Computed values

B₂Al₄P₃Sb₃ in P4̄m2, tetragonal by PET-MAD-S 1.6+D3(BJ) (machine-learned potential) (remark: without LO-TO splitting) → highest-frequency Γ mode without LO–TO splitting 585 cm^-1
NbAu₇ in Fm3̄m, cubic by SCAN+rVV10 → cell volume per atom 17.1 Å3/atom
PbZnSeTe in Cc, monoclinic by GGA-PBEsol → reciprocal of the direction-averaged inverse hole effective mass 0.385 m_0
vacancy-ordered double perovskite Rb₂SnCl₆ in Fm3̄m, cubic by r²SCAN → cell volume per atom 29.1 Å3/atom; vs observed: volume 28.94 Å³/atom (diffraction)
Be₂SSe in I4̄2d, tetragonal, -1% biaxial strain parallel to (100) by HSE → cell volume per atom 15.4 Å3/atom
TaSiAs in P3112 by rev-vdW-DF2 (remark: doubtful: the average over energy may be far from the value at the Fermi level itself, and can even change the other way) → average DOS within approximately ±0.2 eV of the Fermi level 0.449 states/eV per atom
Ta₃WAs₄ in Cm, monoclinic by LDA → average DOS within approximately ±0.4 eV of the Fermi level 0.413 states/eV per atom
Y₄GaScN₆ in C2/m, monoclinic by r²SCAN → formation energy per atom -1.64 eV atom⁻¹
V2Ta3W2C7 in R3m by GGA-PBEsol → theoretical band gap 0.00 eV
In₅NAs₄ in I4/mmm, tetragonal by LAK (remark: doubtful: it includes the strain energy of another functional's geometry) → formation energy per atom 0.09 eV atom⁻¹
MnSnSe₄ in P2/m, monoclinic, 90° spin spiral by LDA → average DOS within approximately ±0.4 eV of the Fermi level 0.497 states/eV per atom, largest on-site spin moment 2.416 Bohr magnetons
NbPd₃Ge₂ in P6₃/mmc, hexagonal, in the unit cell of NbNi₃Ge₂ by MS2 → average DOS within approximately ±0.4 eV of the Fermi level 0.570 states/eV per atom
In₃B₂NAs₄ in Imm2, orthorhombic by HSE (remark: doubtful: it includes the strain energy of another functional's geometry) → formation energy per atom 0.29 eV atom⁻¹
BeHgMgS₃ in Imm2, orthorhombic by LDA → conduction-band effective mass 0.19 m_0
CuHg2GaSe4 in Aem2 by r²SCAN → formation energy per atom -0.40 eV atom⁻¹
BaPb₄Te₅ in Immm, orthorhombic by GGA-PBEsol → formation energy per atom -0.64 eV atom⁻¹